Computed values

With r2SCAN, we obtain for orthorhombic CoMnSe$_2$ (Pna2$_1$) a volume of 23.1 Å³/atom.
With r²SCAN+rVV10, we obtain for monoclinic K$_2$TaBr$_6$ (P2$_1$/c) a formation energy of -1.47 eV/atom.
With r2SCAN, we obtain for hexagonal MnCoGe (P6$_3$mc) (remark: the magnetic order is undecided) a largest atomic moment of 3.54 μB, a magnetisation of 0.00 T, a size of the spin polarisation at Fermi level of 0.0 % and a lead of parallel spins over the best other order of -1 meV per magnetic atom. In the lab, MnCoGe (TiNiSi type, Pnma) shows a saturation moment per atom of 1.29 μB. In the lab, MnCoGe (hexagonal Ni2In-type, P63/mmc) shows an ordered moment of 2.4 μB (for Mn, NMR).
Calculations on monoclinic ordered CsSn$_{0.5}$Ge$_{0.5}$Br$_3$ (Pm) with r²SCAN+rVV10 yield a formation energy of -1.29 eV/atom.
Calculations on trigonal Mg$_2$Al$_2$S$_5$ (P$\bar{3}$m1) with r²SCAN+rVV10 yield a formation energy of -1.45 eV/atom.
With r²SCAN+D4, we obtain for (C4H6O2)(Br2) (P-1) a volume of 12.6 Å³/atom.
With PBE against the same mixture, we obtain for monoclinic WNiIr (P2$_1$/m) (compare: mixture) an energy in PBE above the mixture of its competing phases of 25 meV per atom.
With r2SCAN, we obtain for hexagonal Hf$_6$GeAs$_2$ (P$\bar{6}$2m) a calculated band gap of 0.00 eV.
Calculations on Pt2ZrAl (P63/mmc) with PBE yield a formation energy of -1.14 eV/atom.
Calculations on tetragonal Cs$_2$PdF$_4$ (I4/mmm) with r²SCAN+rVV10 yield a volume of 23.8 Å³/atom.
Calculations on KCo2TcS4 (Cm) with r²SCAN+rVV10 (remark: the magnetic order is undecided) yield a largest atomic moment of 1.37 μB, a magnetisation of 0.12 T and a size of the spin polarisation at Fermi level of 100 %.
Calculations on tetragonal Eu$_2$CoSi$_2$O$_7$ (P$\bar{4}$2$_1$m) with r²SCANh yield a formation energy of -2.95 eV/atom.
Calculations on cubic La$_7$Sb$_3$As$_6$ (Fm$\bar{3}$m) with r2SCAN yield a net magnetic moment of 0.00 μB/atom.
Calculations on orthorhombic Th$_2$GeO$_6$ (Ccce) with r2SCAN yield a calculated least direct gap of 4.99 eV.
With r²SCAN+U, we obtain for monoclinic Na$_{13}$Ni$_7$O$_{20}$ (P2/m) a formation energy of -1.30 eV/atom.
With r2SCAN, we obtain for tetragonal KCuO (I4/mmm) a share of O p in the valence edge of 46 % and a share of Cu d in the valence edge of 50 %.